At the SevenNet-l3i5+D3(BJ) (machine-learned potential) level, a two-dimensional crystal of ordered GaTe0.5Se0.5 (-1% in-plane uniaxial strain perpendicular to the shortest lattice vector) (remark: without LO-TO splitting) shows a maximum zone-center phonon frequency (no LO-TO splitting) of 262 cm-1. At the DFT-PBE level, silver chromium disulfide (AgCrS2) (#160) shows a mean atomic volume of 18.4 A^3/atom. In experiments on AgCrS2 (R3m), the volume is 18.11 Å³/atom (diffraction). At the GFN1-xTB (tight binding) level, InGa2N3 (#186) shows a B0 of 91 GPa. According to r2SCAN+rVV10, TiSnS4 (P2/m) (remark: without LO-TO splitting) has a maximum zone-center phonon frequency (no LO-TO splitting) of 360 cm-1. At the DFT-PBEsol level, RuCo (#156) (+1.6% uniaxial strain parallel to [0001]) shows a mean atomic volume of 12.0 A^3/atom. At the DFT-PBE level, lanthanum hexaboride (LaB6) (#221) shows a cell parameter a of 4.153 angstrom, a volumetric mass density of 4.725 g/cc and a ⟨dNN⟩ of 1.858 angstrom. As measured, it has a = 4.156 Å (cubic hexaboride) and a density of 4.73 g/cm³. According to DFT-r2SCAN, germanium (Ge) (#63) has a mean atomic volume of 24.6 A^3/atom. Experimentally, Ge (Fd-3m) has a volume of 22.63 Å³/atom (298 K, diffraction). According to DFT-PBE, C54 titanium disilicide ((001)-plane biaxial strain: +2.25%) has a cell parameter a of 4.910 angstrom, a cell length b of 8.448 angstrom, a cell length c of 8.507 angstrom, a volumetric mass density of 3.917 g/cc, a ⟨dNN⟩ of 2.549 angstrom and a d_min(Ti–first shell) of 2.561 angstrom. When TiSi2 (Fddd) is measured, a = 4.8, b = 8.268, c = 8.552 Å (diffraction, on the paper's own axes). When unstrained TiSi2 (orthorhombic, Fddd) is measured, the density is 4.13 g/cm³ (X-ray density). At the DFT-r2SCAN level, In2AlN3 (#12) shows a mean bond length between the In site and its 6 nearest neighbours of 2.275 angstrom. At the DFT-PBEsol level, ordered Sc0.5In0.25Al0.25N (#47) ((001)-plane biaxial strain: -0.75%) shows a hole eff. mass (directional harmonic avg.) of 0.320 m₀, a strain energy Es of 1.852 meV per atom and a mean in-plane stress σ∥ (positive = tensile) of -3.438 GPa. According to MACE-MPA-0 (machine-learned potential), TaMoIr3Co3 (Amm2) (+0.75% biaxial strain in the (010) plane) has a strain energy Es of 2.425 meV per atom and a mean in-plane stress σ∥ (positive = tensile) of 3.802 GPa. At the HSEsol level, Ba4Ta2O9 (#176) (+2.4% (0001) biaxial strain, out-of-plane dimension fixed) shows a calculated VBM–CBM gap of 5.51 eV. According to LAK, tungsten phosphide (WP) (#187) (at p = 2.5 GPa) has a mean atomic volume of 14.5 A^3/atom. When WP (Pnma) at ambient pressure is measured, the volume is 14.39 Å³/atom (diffraction). At the DFT (LDA) level, TaNb3Co8 (P3m1) (spins ferromagnetic) (remark: doubtful: it includes the strain energy of another functional's geometry) shows a formation energy from the elements of -0.25 eV/atom. According to DFT-PBE, Sn3Ge3N8 (R-3m) (remark: doubtful: the gap is so narrow that the bands may be inverted) has a conduction-band effective mass of 0.11 m₀. At the DFT-r2SCAN level, titanium orthosilicate (TiSiO4) (#65) ((001)-plane biaxial strain: -2%) shows a strain energy Es of 12.18 meV per atom and a mean in-plane stress σ∥ (positive = tensile) of -10.54 GPa.